[revPBE+D3] C14 Laves phase TiCr2: bulk modulus = 216 GPa [measured: bulk modulus 159 GPa (C14)]
[HSE06+D3, Reuss's bound, as under hydrostatic pressure] orthorhombic cesium lead bromide: bulk modulus = 18 GPa [measured: bulk modulus 17.5 GPa (orthorhombic perovskite, 300 K, high-pressure synchrotron powder XRD)]
[GGA-PBEsol] braunite Mn7SiO12: bulk modulus = 179 GPa
[LAK] cubanite (CuFe2S3): bulk modulus = 66 GPa [measured: bulk modulus 55 GPa (orthorhombic cubanite, single crystal, 300 K, single-crystal XRD compression)]